First-principles data

crystal, space group, system, experiment, theory, remark, cell volume per atom [Å³/atom]
sodium chloride, "P63/mmc, No. 194", -, "NaCl (Fm-3m): volume = 22.42 Å³/atom (295 K, diffraction)", PBE, doubtful, 27.9
B2 FeRh, Pm-3m, -1.5% biaxial strain in the (001) plane, unstrained FeRh (Pm-3m): volume = 13.41 Å³/atom (diffraction), r2SCAN, -, 13.2
AuSbAsCl, "P3m1, No. 156", under 4 GPa pressure, -, PBE+D3(BJ), -, 21.2
Bi2Pd3O2, "R-3m, No. 166", -, -, SevenNet-l3i5 (machine-learned potential), -, 19.0
Mn6Sr2Si5, "I4/mmm, No. 139", -, -, PBE, -, 16.9
CdMgO2, P4/nmm, -, -, r2SCAN+rVV10, -, 12.9
Ga4In4As7Sb, "Amm2, No. 38", uniaxial strain ∥ [100]: -1.6%, -, PBEsol, -, 25.9
GeSi3O8, "C2/m, No. 12", -, -, MACE-MPA-0+D3(BJ) (machine-learned potential), -, 8.3
Ti2TaHf3N6, "C2/m, No. 12", ε_biax = -1.5% in the (001) plane, -, PET-OMAD-S (machine-learned potential), -, 10.4
Al3NPAs, P3m1, -2.4% uniaxial strain along [0001], -, LDA, -, 17.0
HgZnTe2, P3m1, +1.5% uniaxial strain along [0001], -, Stillinger-Weber (force field), -, 31.1
copper gallium oxide, "R3m, No. 160", ε_biax = +1.5% in the (0001) plane, unstrained CuGaO2 (R-3m): volume = 11.32 Å³/atom (diffraction), MACE-MPA-0 (machine-learned potential), -, 12.7
ScInGaAlN4, Pm, -, -, PBE, -, 13.1
niobium, "Im-3m, No. 229", under 2 GPa pressure, Nb (Im-3m) at ambient pressure: volume = 18.56 Å³/atom (diffraction), GFN1-xTB (tight binding), -, 18.7
Lu2YLaO6, "Pm, No. 6", -, -, PBE, -, 14.2
double perovskite barium iron molybdate, "Fm-3m, No. 225", -, volume = 13.13 Å³/atom (diffraction), PET-OMat-S (machine-learned potential), -, 13.9
Sr2TaTiO6, Fm-3m, -, -, PBE, -, 12.9
Mg2CdZnTe4, P3m1, P3m1 order with 10% unlike pairs, -, PBEsol, -, 32.2
K2BiAsSnS6, "P3, No. 143", -, -, r2SCAN, -, 27.1
SnGeSi2O8, "Pmmm, No. 47", -, -, rigid-ion Morse (force field), -, 9.5
SnAl2Sc2, "P4/mbm, No. 127", -, -, r2SCAN, -, 20.7
GeSc2SeTe3, "Imm2, No. 44", uniaxial strain ∥ [001]: -0.75%, -, PBEsol, -, 26.4
PtSnS3Se, "P3m1, No. 156", -, -, optB88-vdW, -, 22.4
Al3Ni5, "Cmmm, No. 65", ε_biax = -2% in the (001) plane, -, PET-OMat-S (machine-learned potential), -, 11.4
cuprite (cuprous oxide), -, -, volume = 12.96 Å³/atom (diffraction), PBE+D4, -, 12.9
HgCd3Te4, "Pm, No. 6", uniaxial strain ∥ [010]: +1.5%, -, Stillinger-Weber (force field), -, 34.1
Gd2O2Te, I4/mmm, -, volume = 19.67 Å³/atom (diffraction), SevenNet-l3i5 (machine-learned potential), -, 20.2
PdPtTeSe3, "Pc, No. 7", ε_biax = +1% in the (001) plane, -, rev-vdW-DF2, -, 23.1
h-BN, P63/mmc, -, volume = 9.04 Å³/atom (diffraction), optB88-vdW, -, 9.1
Ti2Li4SiGeO10, "P-4m2, No. 115", -, -, PBEsol, -, 10.4
AlTiNbO6, P42nm, +3% uniaxial strain along [110], -, MACE-MPA-0 (machine-learned potential), -, 10.9
Sn3Ge3Si2, Pmm2, +2% uniaxial strain along [010], -, PBE+D3(BJ), -, 27.2